DFT results

Compound & Symmetry & Case & Method & Remark & Result & experiment \\
\hline
GaSr2P2O8F2 & P21/c & (001) biaxial strain, ε_∥ = +1.5%, ε_⊥ = 0 & r2SCAN & - & calculated bandgap energy 0.0 eV & - \\
BaTaNO2 & Imma & - & PBEsol & - & E_form -2.5 eV/atom & - \\
TaSn2ScO6 & Fm-3m & - & BEEF-vdW & without LO-TO splitting & maximum zone-center phonon frequency (no LO-TO splitting) 826 cm^-1 & - \\
Ni5Pt2Fe2Mn & P4mm & uniaxial ε_[001] = -3.6%, ε_⊥ = 0 & PBEsol & - & mean nearest-neighbour distance 2.458 Å; shortest Fe–X distance (X in the first shell) 2.415 Å; first-shell Fe bond distance (max.) 2.616 Å & - \\
AlIn5B2N8 & P3m1 & at 3 gigapascals & MS-PBEl & - & calculated bandgap energy 0.0 eV & - \\
Cu4CdCaO6 & Pmm2 & +0.5% (001) biaxial strain & PET-MAD-S 1.6 (machine-learned potential) & - & atomic volume 12 Å3/atom & - \\
Li3N & P6/mmm & - & r2SCAN+D4 & - & calculated lowest direct bandgap 1.717 eV & - \\
Ti5VC6 & C2/m & +0.75% (100) biaxial strain & PBEsol & - & atomic volume 10 Å3/atom & - \\
Al6RuRh5 & Cmmm & - & PBEsol & - & E_form -1.1 eV/atom & - \\
C6H7NO3 & P21/m & - & HSE06+D3 & - & atomic volume 9 Å3/atom & volume = 9.54 Å³/atom (200 K, diffraction) \\
ZnCo2Mn & Fm-3m & - & PBEsol+SOC & - & D(E) averaged from about 0.2 eV below to about 0.2 eV above E_F 1.190 states/eV per atom; largest atomic spin magnetic moment 2.557 μB; highest atom-resolved orbital moment m_L in absolute value 0.021 μB & - \\
CrSeSO8 & Cm & - & r2SCAN0 & - & magnetic moment per atom 0.2 μB/atom & - \\
RaO & F-43m & - & PET-MAD-S 1.6 (machine-learned potential) & - & atomic volume 29 Å3/atom & - \\
CuAu3 & Pmmn & - & HISS & - & atomic volume 16 Å3/atom & CuAu3 (Pm-3m): volume = 15.76 Å³/atom (diffraction) \\
In3MgCo4 & P4/mmm & - & PBEsol & - & wavenumber of the lowest-lying optical phonon at the Brillouin zone centre (negative if imaginary) 79.38 cm^-1 & - \\
RbZnInCl6 & P312 & - & PBEsol+D3 & - & incompressibility 20 GPa & - \\